Simulation summary

| formula | symmetry | system | theory | calculated band gap [eV] | expt. |
|---|---|---|---|---|---|
| Mg2CdZnSe4 | Pm | -2% uniaxial strain along [100] | PBE0@PBE | 3.21 | - |
| Li₂SrSnS₄ | I4̄2m | under 3 GPa | HSE06@PBE | 3.59 | Li2SrSnS4 (tetragonal, I-42m) at ambient pressure: band gap 3.1 eV |
| L10 PdFe | P4/mmm | - | RPBE | 0.00 | - |
| Sn₂Si₄C₅Ge | P3m1 | - | optB88-vdW | 0.00 | - |
| Sr₂FeI₆ | Fm3̄m | under 6 GPa | PBE | 0.56 | - |
| Sn₂GeSiO₈ | P2/m | (001) biaxial strain, ε_∥ = +2.25%, ε_⊥ = 0 | HSE06@PBE | 2.33 | - |
| CdHgSeTe | R3m | at 1 GPa | HSE06+D3(BJ) | 0.35 | - |
| ordered Al₀.₇₅In₀.₂₅P | P4̄3m | biaxial ε_∥ = +1%, (001) plane | GW (G0W0@PBEsol) | 2.15 | - |
| Ta₃VO₁₀ | Pm | under 3 GPa | LDA | 1.18 | - |
| Lu4Y2O9 | R3 | - | PBEsol | 4.07 | - |
| cubic GaP | - | - | r2SCAN | 1.91 | band gap 2.26 eV (300 K) |
| LiAuCl₂ | P4/mmm | - | HSE06 | 1.70 | - |
| Pd₂MnPt₃Ni₂ | Cmmm | - | r2SCAN | 0.00 | - |
| SrCaS2 | P4/mmm | - | rVV10 | 2.36 | - |
| Mo₂NbN₃ | P6̄ | +1.5% strain along [0001], no Poisson relaxation | PBEsol | 0.00 | - |
| GeSi11 | C2 | - | PBE | 0.60 | - |